First-principles data

formula; symmetry; system; method; remark; E_f [eV/atom]; measured
Mo8C3P; P422; -; DFT (PBEsol); -; 0.04; -
CsRbAg6Se4; Cm; -; hybrid DFT (HSE06); -; -0.53; -
cubic NiTi2; Fd-3m; -; SOGGA11; -; -0.28; formation enthalpy = -20 kcal/mol (298 K)
YLu3S3O4; Amm2; -; SCAN; doubtful: it includes the strain energy of another functional's geometry; -3.15; -
orthorhombic Ni3RhTa2; Amm2; -; vdW-DF2; -; -0.35; -
monoclinic MoTe8Ti2Zr; P2/m; -; rVV10; not the ground state; -0.52; -
monoclinic AlCaInMg5; C2/c; -; DFT (PBEsol); -; -0.12; -
orthorhombic AuCaZn2; Cmcm; -; DFT (r2SCAN); -; -0.49; -
AuCu3-type Pb3U; -; -; PET-OMat-S (machine-learned potential); not the ground state; 0.13; formation enthalpy = -80.01 kJ/mol (298 K, direct reaction)
rhombohedral GaGeSb; R-3m; -; DFT (r2SCAN); -; -0.06; -
monoclinic ordered Mg2Al0.5Ga1.5S5; Cm; -; TM; doubtful: it includes the strain energy of another functional's geometry; -1.16; -
hexagonal PbSn2Ti3Zr3; P-62m; -; DFT (PBEsol); -; -0.41; -
CaMg5Sn6; C2/m; -; MACE-MPA-0 (machine-learned potential); doubtful; -0.21; -
orthorhombic Au3Ca8Pd3Zn2; Fmm2; -; optB88-vdW; doubtful: it includes the strain energy of another functional's geometry; -0.73; -
monoclinic Al2O4Sr; C2; -; SevenNet-0+D3(BJ) (machine-learned potential); -; -3.14; Al2O4Sr (P21): formation enthalpy = -2325 kJ/mol (298 K, Barin's thermochemical tables)
Zr6CO2; P-31m; -; vdW-DF2; -; -1.49; -
triclinic ordered CuTe0.375Se0.125S0.5; P1; -; DFT (PBEsol); -; -0.04; -
BaPdInGa; R3m; -; DFT (r2SCAN); -; -0.61; -
cubic CuLaRhY; F-43m; -; PET-OMAD-S (machine-learned potential); -; -0.46; -
monoclinic Pt3S4Se4Sn; Cm; -; PET-OMat-S+D3(BJ) (machine-learned potential); -; -0.42; -
trigonal HfNbS6Zr; P312; -; PET-MAD-S 1.6 (machine-learned potential); doubtful: it includes the strain energy of another functional's geometry; -1.59; -
Hf3S2Se3Te; Cm; sheet, 1 layer; r²SCAN+D3(BJ); -; -1.48; -
orthorhombic Ag3AsSe4; Pmn2_1; -; optB86b-vdW; doubtful: it includes the strain energy of another functional's geometry; 0.00; -
tetragonal CsF4Mn; P4/n; -; hybrid DFT (HSE06); -; -2.88; -